{"compound": "Ni3Cd2Sn2(001) surface", "space_group": "C2/m", "system": "film thickness 9.8 Å", "method": "MACE-MPA-0 (machine-learned potential)", "surface energy [J/m2]": 0.79}
{"compound": "Hf2ZrSnS8", "space_group": "C2/m", "method": "PBEsol", "remark": "doubtful: it includes the strain energy of another functional's geometry", "formation energy [eV/atom]": -1.25}
{"compound": "Hf4N3(11-20) surface", "space_group": "R3m", "system": "film thickness 8.0 Å", "method": "MACE-MPA-0 (machine-learned potential)", "surface energy [J/m2]": 2.02}
{"compound": "TiMoN2", "space_group": "P-3m1", "system": "(10-10) surface, 4.9 Å film", "method": "PBE", "density of states within about 0.2 eV of the Fermi level [states/eV per atom]": 0.521}
{"compound": "GaAlO3(010) surface", "space_group": "Cc", "system": "film thickness 11.2 Å", "method": "PBEsol", "ionization energy [eV]": 7.16}
{"compound": "Be2ZnCdO4", "space_group": "Pm", "method": "MACE-MPA-0 (machine-learned potential)", "formation energy [eV/atom]": -1.95}
{"compound": "In2Ga2SSe3", "space_group": "P3m1", "system": "neutral missing selenium atom (site 2 of 3), +1% biaxial strain in the (0001) plane of the ordered structure, 32-atom supercell, referenced to the pure elements", "method": "SevenNet-0+D3(BJ) (machine-learned potential)", "formation energy [eV]": 2.34}
{"compound": "GeSi3", "space_group": "P3m1", "system": "P substituting for Ge, under -1.5% of biaxial strain in the (0001) plane, 1 in 9", "method": "PBE", "lattice constant a [Å]": 3.844, "lattice constant c [Å]": 6.435, "mean distance from the doped site to its 4 nearest neighbours [Å]": 2.337, "change in volume per atom [%]": -0.669}
{"compound": "Zr3NbMoWN6", "space_group": "Cm", "method": "MACE-MPA-0 (machine-learned potential)", "transverse speed of sound in a polycrystal [km/s]": 3.469, "elastic Debye temperature [K]": 512.2}
{"compound": "GaAlB2N4", "space_group": "Amm2", "system": "neutral missing nitrogen atom (next to 2 B), calculated in a cell of 32 atoms", "method": "r2SCAN", "net spin moment of the cell [μB]": 0.999, "largest spin moment on one atom [μB]": 0.173}
{"compound": "Pd2InSb(100) surface", "space_group": "Pmma", "system": "film thickness 5.3 Å", "method": "PBE", "mean distance to the nearest neighbour [Å]": 2.715, "distance between the film's outermost nuclei [Å]": 3.040, "shortest distance between two atoms [Å]": 2.636}
{"compound": "Cd3Mg2ZnS4Se2", "space_group": "P3m1", "method": "SevenNet-0 (machine-learned potential)", "elastic constant C44 [GPa]": 11.62, "highest zone-centre vibration of the computed cell [cm⁻¹]": 328.2, "energy of mixing from Cd3Zn3S4Se2 and Cd3Mg3S4Se2 in the P3m1 structure [meV/atom]": -3.007}
{"compound": "ZnAl2(001) surface", "space_group": "Immm", "system": "film thickness 4.2 Å", "method": "PBEsol", "mean distance to the nearest neighbour [Å]": 2.776, "distance between the film's outermost nuclei [Å]": 2.783, "shortest distance between two atoms [Å]": 2.776}
{"compound": "RhCu(11-20) surface", "space_group": "P-6m2", "system": "film thickness 4.0 Å", "method": "LDA", "remark": "doubtful", "net magnetic moment [μB/atom]": 0.00}
{"compound": "PtNi2(100) surface", "space_group": "Immm", "system": "film thickness 5.3 Å", "method": "vdW-DF-C09", "surface energy [J/m2]": 3.03}
{"compound": "MoSiC2", "space_group": "R3m", "system": "neutral missing silicon atom, calculated in a cell of 28 atoms", "method": "PBE", "remark": "doubtful: the average over energy may be far from the value at the Fermi level itself, and can even change the other way", "density of states within about 0.4 eV of the Fermi level [states/eV per atom]": 0.416}
{"compound": "Ru2GaBi(001) surface", "space_group": "P21", "system": "film thickness 5.1 Å", "method": "PET-OMat-S (machine-learned potential)", "remark": "doubtful", "surface energy [J/m2]": 0.46}
{"compound": "tiemannite (mercuric selenide)", "experimental value": "volume = 27.98 Å³/atom (diffraction)", "method": "SevenNet-0 (machine-learned potential)", "volume [Å³/atom]": 30.9}
{"compound": "MgAu2SiS4", "space_group": "Pmn21", "system": "nanosheet, 2-layer slab", "method": "optB86b-vdW", "electron affinity [eV]": 3.72}
{"compound": "novgorodovaite (CaCH2O3Cl)", "experimental value": "b = 7.38 Å (single crystal, 297 K, single-crystal X-ray diffraction, on the paper's own axes)", "method": "PBEsol", "lattice constant a [Å]": 9.774, "lattice constant b [Å]": 7.256, "lattice constant c [Å]": 6.921}
{"compound": "CdHgSTe(11-20) surface", "space_group": "R3m", "system": "film thickness 4.4 Å", "method": "LDA", "remark": "doubtful: it includes the strain energy of another functional's geometry", "surface energy [J/m2]": 0.31}
{"compound": "hexagonal Pd2Ge", "method": "PBE", "density of states within about 0.2 eV of the Fermi level [states/eV per atom]": 0.217}
{"compound": "Li2NbBiO6(11-20) surface", "space_group": "R-3", "system": "film thickness 7.8 Å", "method": "vdW-DF-cx", "ionization energy [eV]": 6.96}
{"compound": "In2ScGaO6", "space_group": "R3", "method": "r2SCAN", "shear modulus (Hill average) [GPa]": 80.44, "Young's modulus (Hill average) [GPa]": 211.1, "highest zone-centre vibration of the computed cell [cm⁻¹]": 650.9, "energy of mixing from InScO3 and InGaO3 in the R3c structure [meV/atom]": 4.220, "Poisson's ratio (Hill average)": 0.312, "longitudinal speed of sound in a polycrystal [km/s]": 6.840}